First-principles data

* Hg₆SSe₂Te₃ (P3m1): B3LYP (remark: doubtful: the k-mesh, or the interpolation on it, may be too coarse) calculated band gap 0.43 eV
* Ga₃P₂As (P3m1), +0.75% strain applied along the [0001] axis: PW91 calculated band gap 1.37 eV
* TaVO₅ (P2/m): r2SCAN calculated band gap 0.54 eV
* double perovskite Cs₂NaScCl₆ (Fm3̄m): r2SCAN calculated band gap 4.42 eV
* Zr₃TiN₄ (P4/mmm), biaxial ε∥ = +1.5%, (001) plane: LDA calculated band gap 0.00 eV
* MgZn₃O₄ (P3m1), biaxial ε∥ = -1.5%, (0001) plane: PBE+D4 calculated band gap 1.09 eV [lab value: Mg0.25Zn0.75O (alloy, wurtzite, P63mc): band gap 3.8 eV (film, 300 K, optical absorption)]
* CuVSSe (Pmm2), +1% biaxial strain in the (001) plane: LDA calculated band gap 0.00 eV
* WMoS4, sheet, -1.5% biaxial strain in its plane: HSEsol calculated band gap 2.44 eV
* Al₃P₂As (I4̄m2): HSE06 calculated band gap 2.21 eV
* InNbC₂ (P6₃mc): PBE calculated band gap 0.44 eV
* ScLuO3 (C2/m): PBE calculated band gap 3.80 eV
* Li₂HOI (Pnma): PBE0@PBE calculated band gap 6.07 eV
* TaSbO₅ (I4mm): PBE calculated band gap 1.93 eV
* MgMnSe₂ (P4̄m2): HSE06 calculated band gap 3.41 eV
* cubic perovskite SrTiO₃, +2.4% biaxial strain parallel to (110), zero out-of-plane strain: PBE0 calculated band gap 3.90 eV [lab value: unstrained SrTiO3 (cubic perovskite, Pm-3m): band gap 3.3 eV (indirect, approximate)]
* Ti₂NbAl₅ (Pmm2), biaxial ε∥ = -1%, (100) plane: WC calculated band gap 0.00 eV
* Lu₃ZrS₄ (Pm3̄m): r2SCAN calculated band gap 0.00 eV
* rhombohedral Sb₂Se₃ (R3̄m): HSE06+D4 (remark: doubtful: the step to a band edge, which was taken from another method's bands, may not hold here) calculated band gap 0.00 eV [lab value: Sb2Se3 (Pnma): band gap 1.2 eV (300 K)]
* Ti₂NbC₂N (I4mm): WC calculated band gap 0.00 eV
* ZrW₂HfSi₄ (Pmm2), under 4 GPa pressure: RPBE calculated band gap 0.00 eV
* GeSi₃O₈ (C2), +1.6% biaxial strain parallel to (001), zero out-of-plane strain: HSE06 calculated band gap 6.90 eV
* TaO₂ (I4₁/a): PBE (remark: doubtful: the gap is so narrow that the bands may be crossed or inverted) calculated band gap 0.13 eV [lab value: TaO2 (P42/mnm): band gap 0.3 eV (film, spectroscopic ellipsometry)]
* ZrMoS₄ (P6̄m2), +0.8% strain applied along the [0001] axis: PBE+D3(BJ) calculated band gap 0.00 eV
* MgSiO₃ ilmenite, biaxial ε∥ = +1.5%, (0001) plane: GLLB-SC calculated band gap 9.44 eV [lab value: unstrained MgSiO3 (enstatite, Pbca): band gap 8.8 eV (300 K, normal-incidence specular reflectance)]